At the PET-OMAD-S (machine-learned potential) level, ordered Hf0.25Zr0.75N (No. 164) (ordered P-3m1 structure with 12% unlike-atom pairs) shows a formation energy per atom of -1.9 eV per atom.

At the DFT-PBEsol level, La2FeAlO6 (No. 225) shows a formation energy per atom of -2.9 eV per atom.

At the SevenNet-0 (machine-learned potential) level, RuCoPtRh (No. 99) shows a formation energy per atom of 0.1 eV per atom.

At the DFT (LDA) level, Ti3SnC4 (P-43m) shows a formation energy per atom of 0.2 eV per atom.

At the PET-OMAD-S (machine-learned potential) level, SnSi5 (P3m1) shows a formation energy per atom of 0.1 eV per atom.

According to DFT (LDA), Al4TeSeS2 (P3m1) has a formation energy per atom of -0.7 eV per atom.

According to PET-OMat-S (machine-learned potential), NbSiC2 (P3m1) has a formation energy per atom of 0.1 eV per atom.

At the DFT-r2SCAN level, marcasite-type FeP2 (Pnnm) (remark: doubtful: it includes the strain energy of another functional's geometry) shows a formation energy per atom of -0.4 eV per atom. In experiments on FeP2 (Pnnm), the formation enthalpy is -192 kJ/mol (298 K).

According to PBE+D3(BJ), Sc3B5N8 (No. 156) has a formation energy per atom of -0.5 eV per atom.

According to r2SCAN+rVV10, Sr3CoFe2O6 (No. 123) has a formation energy per atom of -2.2 eV per atom.

According to SevenNet-0 (machine-learned potential), ordered Hf0.5Zr0.5C (No. 166) has a formation energy per atom of -0.9 eV per atom.

At the DFT-r2SCAN level, Zn8SnSiGe2 (No. 139) shows a formation energy per atom of 0.1 eV per atom.

According to DFT-PBEsol, PbSi4C5 (P3m1) (remark: doubtful: it includes the strain energy of another functional's geometry) has a formation energy per atom of 0.3 eV per atom.

According to DFT (LDA), In6GaAlN8 (No. 6) (remark: doubtful: it includes the strain energy of another functional's geometry) has a formation energy per atom of -0.4 eV per atom.

According to DFT-PBEsol, Sn2Si3GeP8 (No. 6) has a formation energy per atom of 0.1 eV per atom.

At the DFT-PBE level, HfTiO4 (P21) (remark: doubtful: it includes the strain energy of another functional's geometry) shows a formation energy per atom of -3.2 eV per atom. As measured, HfTiO4 (orthorhombic alpha-PbO2 type, disordered, Pbcn) has a formation enthalpy of -2034 kJ/mol (powder, 298 K, oxide-melt solution calorimetry with tabulated oxide enthalpies).

At the DFT (LDA) level, Ti2Ta2Al5Ni (No. 99) (remark: doubtful: it includes the strain energy of another functional's geometry) shows a formation energy per atom of -0.4 eV per atom.

According to MS2, FeRu (No. 221) (remark: doubtful: it includes the strain energy of another functional's geometry) has a formation energy per atom of 0.1 eV per atom.

According to SevenNet-l3i5 (machine-learned potential), RbCsGeF6 (No. 156) has a formation energy per atom of -2.8 eV per atom.

At the DFT-PBEsol level, LiMoP2O8 (No. 143) (remark: doubtful: it includes the strain energy of another functional's geometry) shows a formation energy per atom of -2.1 eV per atom.

At the revPBE level, ZrTiSiGe (No. 6) (remark: doubtful: it includes the strain energy of another functional's geometry) shows a formation energy per atom of -0.7 eV per atom.

According to DFT-PBE, TiRh2CuAl8 (Cmmm) has a formation energy per atom of -0.3 eV per atom.

According to DFT-PBE, L12 NbIr3 has a formation energy per atom of -0.6 eV per atom.

At the DFT-PBEsol level, SrCuP (No. 194) shows a formation energy per atom of -0.9 eV per atom.

At the DFT-r2SCAN level, RuNbO4 (Cmmm) (remark: doubtful: it includes the strain energy of another functional's geometry) shows a formation energy per atom of -2.1 eV per atom.

According to DFT-r2SCAN, Mg2TlZn (F-43m) has a formation energy per atom of 0.1 eV per atom.

According to PET-MAD-S 1.6 (machine-learned potential), ordered GaAs0.2Sb0.8 (No. 160) has a formation energy per atom of -0.3 eV per atom.

At the DFT-PBE level, ordered PbS0.5Se0.5 (No. 38) (remark: doubtful: it includes the strain energy of another functional's geometry) shows a formation energy per atom of -0.5 eV per atom.

According to SevenNet-l3i5 (machine-learned potential), Ti3Ni2Al4 (No. 21) has a formation energy per atom of -0.3 eV per atom.

At the PET-OMat-S (machine-learned potential) level, NbGaBi (No. 9) shows a formation energy per atom of 0.0 eV per atom.

At the DFT-PBE level, PtNiSi (P3m1) shows a formation energy per atom of -0.5 eV per atom.

According to DFT-r2SCAN, cubic TaC has a formation energy per atom of -0.7 eV per atom. Measurements on it find a formation enthalpy of -34.2 kcal/mol (NaCl type, 298 K).